DFT results

vdW-DF-cx gives Sr₂TeBr₂ (R3̄m, rhombohedral) an atomic volume of 35.4 Å³/atom. r²SCAN predicts that MgSrCaFeO₆ (F4̄3m, cubic) has an atomic volume of 12.5 Å³/atom. GGA-PBEsol gives NbMn8Ru3 (P3m1) an atomic volume of 11.7 Å³/atom. r²SCAN predicts that cadmium(II) sulfide (R3m, rhombohedral) has an atomic volume of 25.5 Å³/atom. In the lab, CdS (F-43m) shows a volume of 24.81 Å³/atom (diffraction). BEEF-vdW gives AlRuO₃ (Pm3̄m, cubic) an atomic volume of 11.9 Å³/atom. rev-vdW-DF2 gives Pr₂GeBr₂ (P3̄m1, trigonal) an atomic volume of 31.3 Å³/atom. DFT-LDA gives Nb₂AlMo (Fm3̄m, cubic) an atomic volume of 16.1 Å³/atom. Stillinger-Weber (force field) predicts that ordered Cd₀.₇₅Hg₀.₂₅Se (Amm2, orthorhombic) has an atomic volume of 27.8 Å³/atom. MACE-MPA-0 (machine-learned potential) predicts that Sc₄PtPd₂Zn (R3̄m, rhombohedral) has an atomic volume of 18.2 Å³/atom. PET-OMat-S (machine-learned potential) gives TaWN₂ (P6̄m2, hexagonal) ((0001)-plane biaxial strain: -1.2%) an atomic volume of 10.5 Å³/atom. HSE03 gives Cu (Im-3m) an atomic volume of 12.0 Å³/atom. Measurements on Cu (Fm-3m) find a volume of 11.81 Å³/atom (diffraction). PET-OMat-S (machine-learned potential) predicts that Sn2Cd6Se6TeS (Imm2) has an atomic volume of 25.0 Å³/atom. GGA-PBEsol gives TiZrBi (P4/nmm, tetragonal) an atomic volume of 21.8 Å³/atom. r2SCAN+D3(BJ) predicts that C₁₆H₁₂N₂O₈PtS₄ (P1̄, triclinic) (pressurized to 4 GPa) has an atomic volume of 9.6 Å³/atom. In the lab, C16H12N2O8PtS4 (P-1) at ambient pressure shows a volume of 11.49 Å³/atom (173 K, diffraction). r²SCAN gives CdMg₃S₃Te (R3m, rhombohedral) an atomic volume of 25.7 Å³/atom. GGA-PBEsol predicts that Cu2CdGeSeS3 (P1) has an atomic volume of 20.2 Å³/atom. DFT-LDA gives WInCl₆ (F4̄3m, cubic) an atomic volume of 25.1 Å³/atom. GGA-PBEsol predicts that V2GaC (P63/mmc) (+0.5% uniaxial strain along [1-100]) has an atomic volume of 11.6 Å³/atom. r²SCAN gives Rb2MgMnF6 (P4/mmm) (+1.5% biaxial strain in the (001) plane) (remark: not the ground state) an atomic volume of 14.5 Å³/atom. HSE predicts that HfZrW₄Mo₂C₆ (Pm, monoclinic) has an atomic volume of 11.6 Å³/atom. r2SCAN-L predicts that InAl₄P₄Sb (R3m, rhombohedral) has an atomic volume of 23.0 Å³/atom. r²SCAN predicts that Sc₂In₃YN₆ (P3m1, trigonal) has an atomic volume of 12.6 Å³/atom. MACE-MPA-0 (machine-learned potential) gives Ir₃Ni₃Cd₂ (Pmmm, orthorhombic) an atomic volume of 14.4 Å³/atom. PET-OMat-S (machine-learned potential) predicts that Na₆SnS₄ (P6₃mc, hexagonal) has an atomic volume of 25.4 Å³/atom.